Simulation summary

formula & symmetry & case & method & remark & result & measured \\
\hline
As$_{4}$SO$_{7}$ & P$\bar{1}$, triclinic & at 1.5 GPa & SOGGA & - & electron band mass 1.15 m_0 & - \\
Al2Ga2SnO8 & C2/m & - & r2SCAN meta-GGA & doubtful & direction-averaged hole mass m$_{h}$ (harmonic mean) 3.396 m_0 & - \\
LaAg$_{2}$Sn$_{2}$ & I4/mmm, tetragonal & - & PET-OMat-S (machine-learned potential) & - & Hill-averaged shear modulus G$_{H}$ 20.16 GPa; aggregate Young's modulus Y (VRH) 54.73 GPa; elastic tensor component C$_{11}$ 90.86 GPa; elastic tensor component C$_{12}$ 45.16 GPa; elastic tensor component C$_{13}$ 52.73 GPa; elastic tensor component C$_{33}$ 95.10 GPa & - \\
RuPt$_{6}$Ag$_{3}$ & P3m1, trigonal & - & DFT (PBEsol) & - & ΔE$_{f}$ 0.04 eV per atom & - \\
ScRhPtSn & I$\bar{4}$m2, tetragonal & +4.5% (110) biaxial strain & PET-OMAD-S (machine-learned potential) & - & elastic strain energy 56.03 meV/atom; average in-plane stress (σ$_{xx}$ + σ$_{yy}$)/2 (tensile > 0) 11.43 GPa & - \\
Zn$_{4}$SSe$_{2}$Te & Pmm2, orthorhombic & at 4 GPa & HSE06 hybrid DFT & - & calculated bandgap 1.96 eV & - \\
SrCaSnP$_{2}$ & Cmc2$_{1}$, orthorhombic & - & AM05 & - & volume per atom 26.4 Å³ per atom & - \\
U$_{2}$TlSe$_{6}$ & Immm, orthorhombic & +3.6% (001) biaxial strain & HSE06 hybrid DFT & doubtful: the cells may be in different spin or electronic states, so their differences needn't come from the stated change & net spin moment 0.40 Bohr magnetons per atom & - \\
Zn$_{5}$CuSiO$_{8}$ & Immm, orthorhombic & - & SevenNet-0 (machine-learned potential) & - & ΔE$_{f}$ -1.48 eV per atom & - \\
CAuClSe & Cmcm, orthorhombic & -0.5% (010) biaxial strain & SevenNet-0+D3(BJ) (machine-learned potential) & doubtful: it relaxed to a cell whose proportions differ from the given one's by over 8% & volume per atom 31.5 Å³ per atom & - \\
KCdCO$_{3}$F & P$\bar{6}$m2, hexagonal & - & PBEsol+D3(BJ) & - & calculated bandgap 1.98 eV & optical gap 5.46 eV (powder, UV-vis diffuse reflectance) \\
AlBPSb & Pm, monoclinic & biaxially strained by -3% in the (001) plane, cell otherwise fixed & r2SCAN meta-GGA & - & elastic strain energy 23.20 meV/atom; average in-plane stress (σ$_{xx}$ + σ$_{yy}$)/2 (tensile > 0) -6.432 GPa & - \\